According to PET-OMat-S (machine-learned potential), KLi2Sb [R3m] has an energy of formation of -0.6 eV/atom.
According to DFT-PBEsol, tetragonal Sc<sub>3</sub>Ni<sub>2</sub>Zn [No. 123] has a lowest optical phonon at the zone centre (negative if imaginary) of 93.89 cm⁻¹.
According to evGW@r2SCAN, orthorhombic BN [No. 42] has a calculated band gap of 5.7 eV. Experiment gives BN (P63/mmc) an optical gap of 5.96 eV (deep-UV photoluminescence).
At the DFT-HSE06 level, 15R-SiC [R3m] (-0.8% biaxial strain in the (11-20) plane) (remark: without LO-TO splitting) shows a top optical phonon of 976 cm-1. Experiment gives unstrained SiC (15R, R3m) a highest zone-centre phonon of 965 cm⁻¹ (Raman).
At the PET-OMat-S (machine-learned potential) level, monoclinic Ag<sub>2</sub>CdSnS<sub>4</sub> [No. 6] (+1.5% uniaxial strain along [100]) shows a volume of 26 Å³/atom.
According to PET-OMat-S (machine-learned potential), trigonal Ta<sub>2</sub>TiRh<sub>9</sub> [No. 164] has an energy of formation of -0.6 eV/atom.
According to DFT-HSE06, tetragonal LaPt<sub>2</sub>Al<sub>2</sub>B [No. 123] has a calculated band gap of 0.0 eV.
According to HSE06+BSE, orthorhombic ScGaN<sub>2</sub> [No. 31] (on the lattice of ScInN2) has a refractive index at 589 nm with excitons of 2.809.
At the DFT-HSE06 level, monoclinic Ca<sub>2</sub>HfZrSb<sub>4</sub> [No. 10] shows a volume of 28 Å³/atom.
At the DFT-HSE06 level, tetragonal NbPtAl<sub>2</sub> [No. 123] (+1.5% uniaxial strain along [001]) (remark: without LO-TO splitting) shows a top optical phonon of 343 cm-1.
At the DFT-PBEsol level, trigonal Ti<sub>2</sub>TaMo<sub>3</sub> [No. 156] shows a lowest optical phonon at the zone centre (negative if imaginary) of 139.2 cm⁻¹, a resistivity from phonons at 300 K (in the basal plane) of 25.11 μΩ cm, a resistivity from phonons at 300 K (along c) of 21.21 μΩ cm, an electron-phonon coupling constant λ of 0.530 and an electrons' mean free path at 300 K of 3.809 nm.
At the HSE12 level, Cu2Sb-type MnAlGe (-2% biaxial strain in the (110) plane) (remark: doubtful) shows an energy relative to the unstrained cell of 8.182 meV/atom and a mean in-plane stress, positive in tension of -3.866 GPa.